DFT results

Task: estimate the PBE result for rhombohedral Li4AgInSn2 [#166] (-1.5% uniaxial deformation along [11-20]).
Answer: computed band gap 0.0 eV

Q: What does HSE06 give for hexagonal ScN [#194]?
A: The computed band gap is 1.4 eV.
Experimentally, ScN (Fm-3m) has a band gap of 0.9 eV.

Q: What does HSE06 give for trigonal Ga5AlN4As2 [#156]?
A: The computed band gap is 0.0 eV.

Q: What does SCAN give for monoclinic LaBiLu2O6 [#6] (in the unit cell of LaYLu2O6)?
A: The computed band gap is 3.4 eV.

Task: estimate the HSE06@PBE result for phosgenite-type Pb2CO3Br2 (under 7.5 GPa pressure).
Answer: computed band gap 3.6 eV

Q: What does WC give for cuprostibite (Cu2Sb)?
A: The computed band gap is 0.0 eV.
Experimentally, it has a band gap of 0 eV (a metal, no gap).

Task: estimate the PBE result for tetragonal Ti5Te4 [#87].
Answer: computed band gap 0.0 eV

Q: What does PBE0@PBE give for beta-GaAlO3 (+1.5% uniaxial deformation along [010])?
A: The computed band gap is 5.5 eV.
As measured, GaAlO3 (alloy, R-3c) has a band gap of 6.45 eV (film, XPS energy-loss onset).

Q: What does r2SCAN give for rhombohedral HgIn [#166] ((0001)-plane biaxial strain: +2.4%, cell clamped out of plane)?
A: The computed band gap is 0.0 eV.
Measurements on unstrained HgIn (R-3m) find a band gap of 0 eV (a metal, no gap).

Task: estimate the PBE result for 2H-ZnS ((11-20) in-plane biaxial strain of -1.2%).
Answer: computed band gap 2.1 eV
Experiment gives unstrained ZnS (2H, P63mc) a band gap of 3.89 eV.

Task: estimate the PBE result for tetragonal Li3InN2 [#141].
Answer: computed band gap 0.0 eV

Q: What does GW (G0W0@PBE) give for monoclinic Mo2S3Se [#11] ((001) in-plane biaxial strain of +2.4%)?
A: The computed band gap is 1.0 eV.
In the lab, Mo2S3Se (alloy, P63/mmc) shows an optical gap of 1.79 eV (1 layer, photoluminescence).